First-principles data

| Formula | Space group | Case | Theory | Remark | Result | measured |
|---|---|---|---|---|---|---|
| MgSiTe3 | R3m, No. 160 | substitutional Bi impurity at the Si site, 1 in 7 | rVV10 | - | electronic density of states near the Fermi level (within about 0.4 eV) 0.603 states/eV per atom | - |
| WMo3Se2Te6 | - | neutral W-on-Te antisite (site 3 of 6) in a sheet, 24-atom cell, from the pure elements | rVV10 | - | defect formation energy 3.74 eV | - |
| GeSi8C3 | Cm, No. 8 | neutral Si vacancy (site 4 of 8), 36-atom cell | PBE | - | electronic density of states near the Fermi level (within about 0.4 eV) 0.155 states/eV per atom | - |
| dhcp cobalt(0001) | - | 13.9 Å film | PBEsol | - | electron work function 5.10 eV | Co (hcp, P63/mmc): work function 5.1 eV ((0001) face, 300 K, photoemission) |
| FeNiB2 | P21/m | (010) surface, 9.0 Å film | PET-OMat-S (machine-learned potential) | - | specific surface energy 2.81 J/m2 | - |
| ScHfSi(11-20) | P63/mmc, No. 194 | 4.7 Å film | optB88-vdW | - | electronic density of states near the Fermi level (within about 0.2 eV) 1.233 states/eV per atom | - |
| magnesium metasilicate | C2/m, No. 12 | - | PBEsol | without LO-TO splitting | highest Γ-point phonon frequency 992 cm⁻¹ | MgSiO3 (R-3): highest zone-centre phonon 802 cm⁻¹ (powder, 293 K, Raman spectroscopy) |
| Ag3Au | - | thin (111)-oriented layer, about 7 Å thick, with Mg for the outermost Ag | PBEsol | - | electronic density of states near the Fermi level (within about 0.2 eV) 0.401 states/eV per atom | - |
| ordered HgS0.5Se0.25Te0.25(010) | Cm, No. 8 | 4.3 Å film | PBEsol | - | ionization potential 5.34 eV | - |
| LiVF4(110) | I41/a, No. 88 | 3.4 Å film | PBEsol | - | ionization potential 5.02 eV | - |
| bismuth | - | thin (11-20)-oriented layer, about 14 Å thick, with Sn for the outermost Bi | PBEsol | - | electronic density of states near the Fermi level (within about 0.2 eV) 0.482 states/eV per atom | - |
| gallium arsenide(110) | - | 10.2 Å film | HSE06@PBE | - | conduction band minimum below the vacuum level 3.88 eV | electron affinity 4.07 eV (single crystal, (110) face, photoelectric threshold minus gap) |
| LaTeF | P4/nmm, No. 129 | - | PBE | - | lattice constant a 4.310 Å; lattice parameter c 7.709 Å | - |
| ScZrGa2Ge2 | Amm2 | (010) surface, 5.8 Å film | r2SCAN+SOC | doubtful | electronic density of states near the Fermi level (within about 0.2 eV) 0.465 states/eV per atom | - |
| TaVTi2O8 | Immm, No. 71 | - | PBE | - | electronic density of states near the Fermi level (within about 0.4 eV) 0.337 states/eV per atom; near-E_F spin polarization 83.97 %; maximum local spin moment 1.600 μB; mixing energy relative to TaTiO4 and VTiO4 in the Cmmm structure -59.97 meV atom⁻¹ | - |
| GaAlO3 | R-3 | - | PBE | - | V/N 9.4 Å³ per atom | - |